crystal; symmetry; system; method; result; lab value
La4Y2O9; C2/m, no. 12; -2.25% biaxial strain in the (100) plane; r²SCAN; "unit-cell edge length a 13.99 angstrom; lattice constant b 3.762 angstrom; lattice parameter c 8.774 angstrom; ρ 6.431 g/cm3; average distance from each atom to its closest neighbor 2.322 angstrom; minimum first-shell coordination distance d_min of La 2.326 angstrom"; -
Mo3CrN4; P-6m2, no. 187; -1.6% biaxial strain in the (0001) plane; PBEsol; "unit-cell edge length a 2.744 angstrom; lattice parameter c 11.17 angstrom; ρ 9.022 g/cm3; average distance from each atom to its closest neighbor 2.083 angstrom; minimum first-shell coordination distance d_min of N 2.017 angstrom; distance from N to its farthest first-shell neighbor 2.180 angstrom"; -
NaCuO2; Cmcm, no. 63; -; r²SCAN; "unit-cell edge length a 3.558 angstrom; lattice constant b 10.82 angstrom; lattice parameter c 5.340 angstrom; ρ 3.830 g/cm3; average distance from each atom to its closest neighbor 1.947 angstrom; shortest Cu–X distance (X any atom) 1.822 angstrom"; -
Pb6SeTe5; C2/m, no. 12; +1.2% biaxial strain in the (100) plane; PBE; "unit-cell edge length a 23.66 angstrom; lattice constant b 4.647 angstrom; lattice parameter c 8.065 angstrom; ρ 7.800 g/cm3; average distance from each atom to its closest neighbor 3.228 angstrom; minimum first-shell coordination distance d_min of Te 3.265 angstrom"; -
SC16 GaAs; -; +3% biaxial strain in the (111) plane; LDA; "unit-cell edge length a 6.989 angstrom; ρ 5.636 g/cm3; average distance from each atom to its closest neighbor 2.431 angstrom; minimum first-shell coordination distance d_min of As 2.418 angstrom; distance from As to its farthest first-shell neighbor 2.541 angstrom; out-of-plane strain normal to (111) -1.762 %"; unstrained GaAs (cubic, F-43m): density 5.32 g/cm³ (298 K)
Ti5Al2C3 MAX phase; -; -; PBEsol; "unit-cell edge length a 3.046 angstrom; lattice parameter c 48.22 angstrom; ρ 4.234 g/cm3; average distance from each atom to its closest neighbor 2.243 angstrom"; a = 3.064, c = 48.23 Å (powder, X-ray diffraction)
Ti2NiCN2; P3m1; -; PBEsol; "unit-cell edge length a 2.999 angstrom; lattice parameter c 7.536 angstrom; ρ 5.499 g/cm3; average distance from each atom to its closest neighbor 1.980 angstrom"; -
Cs2Tl2I3Cl3; R3m; +0.5% biaxial strain in the (0001) plane; PBEsol; "unit-cell edge length a 8.338 angstrom; lattice parameter c 19.95 angstrom; ρ 4.817 g/cm3; average distance from each atom to its closest neighbor 2.990 angstrom; minimum first-shell coordination distance d_min of I 2.934 angstrom; distance from I to its farthest first-shell neighbor 3.300 angstrom"; -
SnSi4C5; P3m1, no. 156; +2% uniaxial strain along [1-100]; PBEsol; "unit-cell edge length a 3.219 angstrom; lattice parameter c 13.04 angstrom; ρ 4.182 g/cm3; average distance from each atom to its closest neighbor 1.905 angstrom; minimum first-shell coordination distance d_min of Si 1.847 angstrom; distance from Si to its farthest first-shell neighbor 1.959 angstrom"; -
Ag2ZnC4N4S4; C2/c, no. 15; +1.5% uniaxial strain along [100]; PBEsol; "unit-cell edge length a 19.76 angstrom; lattice constant b 7.703 angstrom; lattice parameter c 7.945 angstrom; ρ 2.832 g/cm3; average distance from each atom to its closest neighbor 1.528 angstrom; minimum first-shell coordination distance d_min of C 1.176 angstrom"; -
PbSi5C3Ge3; P3m1, no. 156; at 16 GPa; rev-vdW-DF2; "unit-cell edge length a 2.985 angstrom; lattice parameter c 21.55 angstrom; ρ 6.007 g/cm3; average distance from each atom to its closest neighbor 2.133 angstrom; minimum first-shell coordination distance d_min of Ge 2.357 angstrom; distance from Ge to its farthest first-shell neighbor 2.580 angstrom"; -
HfTi2V2N5; R-3m; -0.8% uniaxial strain along [0001]; r²SCAN; "unit-cell edge length a 3.036 angstrom; lattice parameter c 36.02 angstrom; ρ 7.730 g/cm3; average distance from each atom to its closest neighbor 2.109 angstrom; minimum first-shell coordination distance d_min of Hf 2.173 angstrom; distance from Hf to its farthest first-shell neighbor 2.173 angstrom"; -